Formula & Symmetry & Case & Method & Remark & Result & measured \\
\hline
Pd$_4$Pt$_9$Hg$_4$Bi$_{10}$ & P-1 & - & r2SCAN+rVV10 & - & net moment 0.0 μB/atom & - \\
KNbO$_3$ (potassium niobate) & P4mm & - & hybrid DFT (HSE06) & - & energy of formation -2.6 eV/atom & KNbO3 (orthorhombic perovskite, Amm2): formation enthalpy -1336 kJ/mol (powder, 298 K, oxide melt solution calorimetry with thermochemical cycle) \\
Ti$_9$O$_{17}$ & P-1 & - & r2SCAN+U & - & largest atomic moment 0.58 μB; magnetisation 0.00 T; lead of parallel spins over the best other order -7 meV per magnetic atom & - \\
GdY$_{17}$FeGa$_5$O$_{36}$(11-1) surface & Cm & - & DFT (r2SCAN) & - & surface energy 1.1 J/m2 & - \\
alpha-BaZn$_2$As$_2$ & Pnma & elements: metals & DFT (r2SCAN) & another defect is cheaper & energy of the cheapest swap of two unlike atoms 3.20 eV & - \\
Al$_3$AsSe$_3$ & Cmc2$_1$ & - & hybrid DFT (HSE06) & - & computed least direct gap 2.61 eV; computed band gap with spin-orbit coupling 2.55 eV & - \\
Sc$_{12}$Hf$_{11}$WN$_{24}$ & P-3m1 & - & DFT (r2SCAN) & - & bulk modulus 246 GPa & - \\
Sr$_3$SnSeS$_3$ & R3m & - & DFT (r2SCAN) & - & energy of formation -1.9 eV/atom & - \\
LaIr$_2$Ga$_3$(010) surface & Cmcm & - & DFT (r2SCAN) & - & work function 3.8 eV & - \\
HfZr3O8 & P-1 & interstitial He & DFT (r2SCAN) & in a cell of 24 atoms & binding energy of one added He atom -1.24 eV; volume that one added He atom takes up 2.5 Å³ & - \\
Sc$_4$Ge$_2$AsSe & R-3m & no spin & DFT (r2SCAN) & - & volume 21 Å³/atom & - \\
La$_3$GeTe$_2$ & I4/mmm & - & r2SCAN+rVV10 & - & bulk modulus 59 GPa & - \\
CdZnSi2P4 & I-4 & As on Si's site & r2SCAN, against HSE06's band edges & - & dopant donor level below the conduction-band bottom 0.75 eV; defect's deepest level, from the nearer band edge 0.75 eV; defect's acceptor level, above the valence-band top 1.82 eV & - \\
RbGeON & Ima2 & - & hybrid DFT (HSE06) & - & computed band gap 3.8 eV & - \\
K$_2$MgHg$_2$S$_4$ & Ibam & - & r2SCAN+rVV10 & - & net moment 0.0 μB/atom & - \\
GeSe (germanium selenide) & P2$_1$3 & - & r2SCAN+rVV10 & - & mean surface energy of the equilibrium shape 0.26 J/m²; flatness of the equilibrium shape 1; elongation of the equilibrium shape 1; formation energy of a 5 nm particle -0.122 eV per atom & - \\
FeRh3 & Pm-3m & (111) surface & DFT (r2SCAN) & - & surface energy 2.1 J/m2 & - \\
NaCaSn₃GeAs₄ & R3̄m, rhombohedral & - & r2SCAN+rVV10 & - & density 5.20 g/cm³; energy above competing phases 38 meV/atom; cohesive energy 3.44 eV/atom; states at Fermi level 0.18 per eV per atom & - \\
ScCrO$_4$Cl & C2/m & - & DFT (r2SCAN) & - & net moment 0.0 μB/atom & - \\
LiAl5O2N4 & Pmc21 & - & DFT (r2SCAN) & - & net moment 0.0 μB/atom & - \\
LiBaH3 & Pm-3m & - & DFT (r2SCAN) & - & density 3.82 g/cm³; cohesive energy 2.75 eV/atom & density 3.756 g/cm³ (perovskite, X-ray powder diffraction) \\
Ca8Gd15CuO32 & C2/m & - & DFT (r2SCAN) & - & density 5.96 g/cm³; energy above competing phases 107 meV/atom; cohesive energy 6.41 eV/atom & - \\
Pt3B & P2221 & (101) surface & DFT (r2SCAN) & - & surface energy 1.7 J/m2 & - \\
LaNiIrGa$_2$ & P4/nmm & - & DFT (r2SCAN) & - & net moment 0.0 μB/atom & - \\